Calculations on LuVO3 (Pnma) with HSE06 yield a calculated smallest direct gap of 2.44 eV and a calculated SOC-corrected band gap of 2.44 eV.
Calculations on SnBeP2 (I-42d) with HSE06 yield a calculated smallest direct gap of 1.74 eV, a calculated SOC-corrected band gap of 1.60 eV, a mass per unit volume of 4.00 g/cc and a signed distance to the hull of all other phases (positive above) of 14 meV atom⁻¹.
Calculations on Si4SeS7 (C2) with HSE06 yield a calculated smallest direct gap of 2.37 eV and a calculated SOC-corrected band gap of 2.36 eV.
Calculations on monazite-type lanthanum arsenate (P21/c) with HSE06 yield a calculated smallest direct gap of 6.47 eV and a calculated SOC-corrected band gap of 6.35 eV.
Calculations on Ag3PO4 (P-43n) with r²SCANh yield a calculated smallest direct gap of 1.60 eV, a mass per unit volume of 6.39 g/cc and a signed distance to the hull of all other phases (positive above) of 5 meV atom⁻¹. In the lab, Ag3PO4 (P-43n) shows a density of 6.37 g/cm³ (cubic, 298 K).
With HSE06, we obtain for sodium stannate (Na2SnO3) (C2/c) a calculated smallest direct gap of 4.43 eV and a calculated SOC-corrected band gap of 4.39 eV. Experiment gives it a band gap of 4.2 eV (powder, diffuse reflectance at room temperature).
Calculations on Ni2MgF6 (P-31m) with r²SCAN+U+rVV10 yield a calculated smallest direct gap of 5.32 eV.
Calculations on Sr10As2Se7 (P-1) with HSE06 yield a calculated smallest direct gap of 1.92 eV.
With HSE06, we obtain for Ca20Si8O42C3 (P1) a calculated smallest direct gap of 4.78 eV.
Calculations on Cr3Ni2O12 (P21/c) with HSE06 yield a calculated smallest direct gap of 2.04 eV.
With HSE06, we obtain for YLu2N3 (Immm) a calculated smallest direct gap of 1.56 eV and a calculated SOC-corrected band gap of 0.90 eV.
With HSE06, we obtain for RhCu2SiTe4 (I-42m) a calculated smallest direct gap of 0.44 eV, a mass per unit volume of 6.03 g/cc and a signed distance to the hull of all other phases (positive above) of 217 meV atom⁻¹.